Calculated properties

| Crystal | Space group | Case | Theory | Remark | Formation energy from the elements [eV atom⁻¹] | expt. |
|---|---|---|---|---|---|---|
| Sc-Ni-Cu compound ScNiCu | Cmcm | - | PBEsol | - | -0.38 | - |
| Fe-Ni compound FeNi6 | I4/mmm | - | r2SCAN | - | -0.03 | - |
| U2N2Te | I4/mmm | - | HSE06 | doubtful: it includes the strain energy of another functional's geometry | -1.79 | - |
| Fe2P2O7 | P2_1/c | - | GAM | doubtful: it includes the strain energy of another functional's geometry | -1.68 | - |
| Ni-Hf compound NiHf | P31m | - | PBEsol | - | -0.44 | NiHf (Cmcm): formation enthalpy -96.6 kJ/mol (298 K, direct synthesis calorimetry) |
| TiSnPt2Se8 | Cm | sheet, 1 layer | mBEEF | doubtful: it includes the strain energy of another functional's geometry | -0.56 | - |
| In6As5Sb | P-4m2 | - | PET-OMat-S+D3(BJ) (machine-learned potential) | - | -0.14 | - |
| RuCs2F2I2Br2 | Fmmm | - | SevenNet-0 (machine-learned potential) | doubtful: it relaxed to a cell whose proportions differ from the given one's by over 8% | -1.39 | - |
| Mg2CdO3 | Cc | - | HSE06 | - | -2.12 | - |
| tantalum niobium nitride (TaNb7N8) | P-6m2 | - | r2SCAN+D3(BJ)+SOC | - | -1.37 | - |
| Hf-Zr-Mn-Zn compound Hf5ZrMnZn5 | Imm2 | - | HSE06 | doubtful: it includes the strain energy of another functional's geometry | -0.09 | - |
| ZrPtNiPd3 | R3m | - | r2SCAN | - | -0.46 | - |
| W-Ir-Rh-Al compound W2IrRh3Al2 | I4mm | - | r2SCAN | - | -0.65 | - |
| Y-Co-In compound Y2Co2In | C2/c | - | MACE-MPA-0 (machine-learned potential) | - | -0.30 | - |
| In2Sb4S8ClF | Cm | - | r2SCAN+D4 | doubtful: it includes the strain energy of another functional's geometry | -0.74 | - |
| Zr-Au-Ag compound Zr4AuAg | P4/mmm | - | SG4 | doubtful: it includes the strain energy of another functional's geometry | -0.27 | - |
| NbZrCAs | P-3m1 | - | PET-OMat-S (machine-learned potential) | - | -0.84 | - |
| Au-Cu-In compound AuCuIn | I4/mmm | - | HSE06 | doubtful: it includes the strain energy of another functional's geometry | -0.15 | - |
| Ti5Si2N3 | Immm | - | HSE06 | - | -1.17 | - |
| Hf2TiTe6 | C2/m | - | r2SCAN+D3(BJ) | - | -0.91 | - |
| La-Ti-Zn compound LaTi2Zn9 | R-3m | - | BEEF-vdW | doubtful: it includes the strain energy of another functional's geometry | -0.20 | - |
| Bi4Ca4SrBa3S2 | Amm2 | - | HSE06 | - | -1.45 | - |
| perovskite OsNaO3 | - | - | r2SCAN+rVV10 | doubtful: it includes the strain energy of another functional's geometry | -1.42 | - |
| manganese iron aluminum boride (MnFe3Al2B4) | Cm | - | PBEsol | - | -0.45 | - |
| TiNbRu2 | P4/mmm | - | HSE06 | doubtful: it includes the strain energy of another functional's geometry | -0.66 | - |
| Sr4Ag2Cu2BiAs3 | Imm2 | - | r2SCAN | - | -0.82 | - |
| Zn6S5Se | C222 | - | r2SCAN+D3(BJ)-ATM | - | -0.99 | - |
| thallium indium selenide (TlInSe) | C2/m | - | PBEsol | - | -0.30 | - |
| gold antimonide (Au2Sb) | P6_3/mmc | - | rVV10 | doubtful: it includes the strain energy of another functional's geometry | 0.04 | - |
| TaMoS4 | Pmma | - | r2SCAN | doubtful: it includes the strain energy of another functional's geometry | -1.10 | - |
| Ti-W-Al compound Ti2WAl | P4/mmm | - | r2SCAN+rVV10 | - | -0.30 | - |
| In8AsP2Sb5 | Cm | - | N12 | - | -0.05 | - |